Simulation summary

Crystal & Symmetry & Case & lab value & Theory & Remark & Result \\
\hline
rhombohedral BaBiO3 & R-3 & -3% uniaxial strain along [0001] & unstrained BaBiO3 (R-3): volume 16.52 Å³/atom (diffraction) & r2SCAN & - & volume 16.4 Å³ per atom \\
Hf2NiSi2 & C2/m & -1.2% biaxial strain in the (001) plane & - & LDA & - & density of states within about 0.2 eV of the Fermi level 0.533 states/eV per atom \\
TiW$_2$ & No. 194 & - & - & HSE06 & - & bulk modulus 234 GPa \\
Ti$_7$Mn$_2$ & No. 12 & (001) plane strained biaxially by +1.6% & - & PBEsol & - & volume 15.1 Å³ per atom \\
cubic cobalt(II) oxide & No. 225 & (110) plane strained biaxially by +1.6% & unstrained CoO (Fm-3m): volume 9.65 Å³/atom (diffraction) & SOGGA & not the ground state & volume 8.9 Å³ per atom \\
CoNi$_7$B$_4$ & No. 35 & - & - & r2SCAN & - & density 8.318 g/cm³; mean distance to the nearest neighbour 2.109 Å; lattice constant a 4.198 Å; lattice constant b 6.998 Å; lattice constant c 6.973 Å; mean distance from the Co site to its 15 nearest neighbours 2.446 Å \\
C$_4$H$_{20}$B$_4$Cl$_2$N$_2$O$_6$ & No. 2 & under 1 GPa & - & HSE06+D3 & - & calculated smallest direct gap 5.411 eV \\
Ru$_3$GaGe$_2$ & No. 187 & - & - & HSEsol & - & calculated band gap 0.00 eV \\
ordered CuAl$_{0.5}$Ga$_{0.5}$O$_2$ & No. 166 & - & - & HSE06 & - & elastic constant C33 541.9 GPa; elastic constant C44 32.01 GPa; Poisson's ratio (Hill average) 0.321; longitudinal speed of sound in a polycrystal 6.903 km/s; transverse speed of sound in a polycrystal 3.544 km/s; elastic Debye temperature 540.2 K \\
C24H28N2O4 & C2/c & at 2 GPa & - & HSE06+D3(BJ) & - & calculated band gap 2.16 eV \\
strontium orthovanadate & No. 5 & (001) plane strained biaxially by +0.8% & - & r2SCAN & doubtful & hole mass (harmonic mean over directions) 2.169 m_e \\
Ag4TiGeS6 & Cm, #8 & at 8 GPa & - & SOGGA & - & volume 16.9 Å³ per atom \\
LiTlBr$_2$Cl$_2$ & No. 8 & - & - & rev-vdW-DF2 & - & energy of formation -1.14 eV per atom \\
TaCoSi & No. 166 & - & - & r2SCAN-L & doubtful: the gap is so narrow that the bands may be inverted & mean electron mass 2.19 electron masses \\
ordered Mg$_{0.5}$Hg$_{0.5}$S$_{0.875}$Se$_{0.125}$ & No. 156 & - & - & HSE06 & - & energy of formation -0.86 eV per atom \\
thiourea phase V (CH$_4$N$_2$S) & - & - & - & r2SCAN+D4 & - & mean electron mass 1.46 electron masses \\
Sn9C7 & P3m1 & - & - & rev-vdW-DF2 & - & density of states within about 0.4 eV of the Fermi level 0.288 states/eV per atom \\
PbGeAs2O8 & C2/m & - & - & PBEsol & - & volume 13.4 Å³ per atom \\
Ta$_3$NbRu$_3$Co & No. 38 & - & - & PBEsol+DMFT & - & calculated band gap 0.00 eV \\
SrRh2SiGe & P4/nmm & - & - & WC & doubtful: it includes the strain energy of another functional's geometry & energy of formation -0.82 eV per atom \\
alpha-lithium antimonide & - & - & - & PBEsol & without LO-TO splitting & top optical phonon 424 cm⁻¹ \\
ZrTi2GeO8 & Cm & at 2.5 GPa & - & GLLB-SC & - & mean electron mass 1.50 electron masses \\
In$_6$WO$_{12}$ & No. 148 & - & - & r2SCAN & - & mean electron mass 0.27 electron masses \\
tungsten diselenide & No. 166 & - & WSe2 (P63/mmc): volume 20.15 Å³/atom (diffraction) & r2SCAN+rVV10 & - & volume 20.5 Å³ per atom \\